Simulation summary

SiSe₂ (silicon diselenide) in I4̄2d, P = 6 GPa by PBEsol (remark: without LO-TO splitting) => highest optical phonon frequency at Γ 459 cm⁻¹; vs measured: SiSe2 (bulk chain structure of edge-sharing tetrahedra, Ibam) at ambient pressure: highest zone-centre phonon = 515 cm⁻¹ (Raman)